Calculations on a thin film exposing the (100) face of Pd$_2$In$_3$ (about 11 Å thick, with Sn for the outermost In) with DFT (PBEsol) yield a nearest-neighbor distance averaged over all atoms of 2.701 Å, a height difference Δz between the highest and lowest atoms of 9.670 Å and a distance from a substituted site to the nearest host atom in the film of 2.756 Å.

Calculations on the (110) tetragonal Y$_3$ScIr$_4$ surface (P4/mmm) (4.6 Å film) with DFT (r2SCAN) (remark: doubtful) yield a work function Φ of 3.5 eV.

Calculations on the neutral point defect $\mathrm{v_{Sr}}$ in monoclinic Sr$_2$Au$_6$AgZn (C2/m) (30-atom cell) with HISS yield an electronic density of states near the Fermi level (within about 0.4 eV) of 0.288 states/eV per atom.

With HISS, we obtain for the (110) surface of Pd5Ni (P4/mmm) (5.8 Å film) (remark: doubtful: it includes the strain energy of another functional's geometry) a surface energy σ of 1.4 J m⁻².

With DFT (r2SCAN), we obtain for the point defect $\mathrm{Si_{Ge}}$ (next to 1 Ni, 3 Ru and 5 Ti) in orthorhombic Ti$_2$RuNiGe$_2$ (Pmn2$_1$) (1 in 8) an electronic density of states near the Fermi level (within about 0.4 eV) of 0.630 states/eV per atom.

With DFT (r2SCAN), we obtain for the neutral point defect $\mathrm{v_{Al}}$ (site 2 of 4) in monoclinic Sr$_3$CaAl$_8$ (Cm) (36-atom cell) an average outward movement of the atoms coordinating the defect site of 0.079 Å and a largest displacement magnitude among host-lattice atoms of 0.120 Å.

Calculations on the neutral point defect $\mathrm{H_{i}}$ in orthorhombic ScCoSn$_4$ (Fmmm) (24-atom cell) with hybrid DFT (HSE06) yield an electronic density of states near the Fermi level (within about 0.4 eV) of 0.358 states/eV per atom.

Calculations on the point defect $\mathrm{Co_{Sn}}$ in chalcopyrite ZnSnAs$_2$ (1 in 10) with B3LYP (remark: doubtful: the k-mesh, or the interpolation on it, may be too coarse) yield a calculated widest band gap in the vicinity of the Fermi level of 0.436 eV, a calculated HOMO-LUMO energy gap ΔE$_{HL}$ of 0.436 eV, a total spin magnetic moment of the cell of 1 Bohr magnetons and a maximum spin magnetic moment on a single atom of 0.025 Bohr magnetons. Experiment gives undoped ZnSnAs2 (I-42d) a band gap of 0.7 eV (polycrystal, thermal gap from Arrhenius slope of high-temperature conductivity).

With HSE12, we obtain for the (100) tetragonal BaCu$_2$GaS$_4$ surface (I$\bar{4}$2m) (15.8 Å film) (remark: doubtful: the cell's symmetry or starting geometry may have kept it from a lower structure) an electronic density of states near the Fermi level (within about 0.2 eV) of 0.380 states/eV per atom.

Calculations on the (100) monoclinic IrGeSe surface (P2$_1$) (11.2 Å film) with OFR2 (remark: doubtful: it includes the strain energy of another functional's geometry) yield a surface energy σ of 1.0 J m⁻².

With hybrid DFT (HSE06), we obtain for trigonal Sc$_3$AsS$_2$ (P$\bar{3}$m1) an electronic density of states near the Fermi level (within about 0.4 eV) of 0.351 states/eV per atom.

With DFT (r2SCAN), we obtain for Cd substituting for Mg in Mg2Pd3Sn3 (P63/mcm) (1 in 8) an electronic density of states near the Fermi level (within about 0.4 eV) of 0.315 states/eV per atom.

Calculations on tetragonal Ta$_5$TiIn$_2$ (I4/mmm) with r2SCAN+rVV10+SOC yield an average volume per atom of 18 Å^3/atom.

Calculations on the (10$\bar{1}$0) hexagonal SnGe surface (P6$_3$mc) (7.5 Å film, hydrogen-capped) with DFT (LDA) yield an electron affinity χ of 3.9 eV.

With DFT (PBEsol), we obtain for the (100) monoclinic Ga$_2$Al$_3$P$_5$ surface (C2) (8.6 Å film) an electron affinity χ of 4.7 eV.

Calculations on the (010) monoclinic YSeO$_3$F surface (P2$_1$/m) (7.0 Å film) with hybrid DFT (HSE06) yield a calculated direct gap E$_g$,dir of 5.845 eV.